Calculated properties

Experiment gives NaGe3P3 (Pmc21) an optical gap of 2.06 eV (at an unstated temperature, by diffuse reflectance). Within r2SCAN0, NaGe3P3 [Pmc2_1, #26] (r²SCAN-relaxed geometry) is found to have a calculated VBM–CBM gap of 2.59 eV.
Experimentally, SnNb2O6 (C2/c) has a band gap of 2.4 eV. Within HSE06, corrected for spin-orbit coupling, SnNb2O6 [C2/c] is found to have a calculated VBM–CBM gap of 2.65 eV.